Computed values

SrZrO3 (R-3)
functional: MACE-MPA-0 (machine-learned potential)
V/N: 15.5 A^3/atom
experimental value: SrZrO3 (Pnma): volume 13.79 Å³/atom (diffraction)

AuCu3Li4 (P4/mmm)
functional: DFT (PBEsol)
V/N: 12.9 A^3/atom

Ga4P3N (R3m)
functional: GFN1-xTB (tight binding)
V/N: 20.3 A^3/atom

Ag3Al (P6_3/mmc)
functional: SevenNet-0 (machine-learned potential)
V/N: 17.3 A^3/atom

B4AlPSb4 (R3m)
functional: r2SCAN meta-GGA
V/N: 18.6 A^3/atom

LaCuSi (P63/mmc)
functional: HSE06 hybrid DFT
V/N: 21.6 A^3/atom
experimental value: volume 21.41 Å³/atom (diffraction)

AlBP2 (Pmn2_1), uniaxial strain ε = +2.4% along [001]
functional: DFT-LDA
V/N: 15.6 A^3/atom

Y3InO (Pm-3m)
functional: DFT (PBEsol)
V/N: 21.0 A^3/atom

Rb2TeBr5Cl (I4)
functional: SevenNet-l3i5 (machine-learned potential)
V/N: 37.6 A^3/atom

Sc2AsTe (P6_3/mmc), -1% (0001) biaxial strain
functional: r2SCAN meta-GGA
V/N: 22.6 A^3/atom

Mg2Cd3Se2Te3 (Imm2)
functional: DFT (PBEsol)
V/N: 31.2 A^3/atom

HfZr2N4 (Cm)
functional: r2SCAN meta-GGA
V/N: 13.4 A^3/atom

SrClBr (R-3m), -1% (11-20) biaxial strain
functional: DFT (PBEsol)
V/N: 29.7 A^3/atom

CaHgZnS3 (P3m1)
functional: PET-OMAD-S+D3(BJ) (machine-learned potential)
V/N: 23.8 A^3/atom

AlN (Fm-3m), -3.6% biaxial strain in the (001) plane
functional: AM05
V/N: 7.9 A^3/atom
experimental value: unstrained AlN (P63mc): volume 10.43 Å³/atom (diffraction)

ZnGeAs2 (C2)
functional: optB88-vdW
V/N: 24.1 A^3/atom
experimental value: ZnGeAs2 (I-42d): volume 22.40 Å³/atom (diffraction)

Be2Cd3SeS4 (Cm)
functional: PET-MAD-S 1.6 (machine-learned potential)
V/N: 20.9 A^3/atom

TlBiSe2 (R3m)
functional: r2SCAN meta-GGA
V/N: 30.5 A^3/atom

NaSmO2 (I4_1/amd)
functional: DFT (PBEsol)
V/N: 14.3 A^3/atom

TlKHgTe (F-43m)
functional: AM05
V/N: 31.9 A^3/atom

Y2PdAg (Fm-3m)
functional: TPSS
V/N: 22.4 A^3/atom

AlNbO4 (I-4m2), -1% biaxial strain in the (001) plane
functional: PET-OMat-S (machine-learned potential)
V/N: 11.8 A^3/atom

MnCu4In (F-43m), uniaxial strain ε = +2% along [110]
functional: r²SCAN+rVV10
V/N: 13.7 A^3/atom

CaLa2PtN (P4/mmm)
functional: HISS
V/N: 23.7 A^3/atom